Computed values

When a monoclinic hafnium dioxide(100) slab (5.0 Å film) is calculated with PBEsol, the calculated smallest direct gap is 3.646 eV. In experiments on bulk HfO2 (monoclinic, P21/c), the smallest direct gap is 5.61 eV (powder, 300 K, diffuse reflectance).

When Co<sub>5</sub>Ni<sub>6</sub>Cu (No. 65) is calculated with r2SCAN, the lattice constant a is 3.493 Å, the lattice constant b is 10.32 Å and the lattice constant c is 7.114 Å.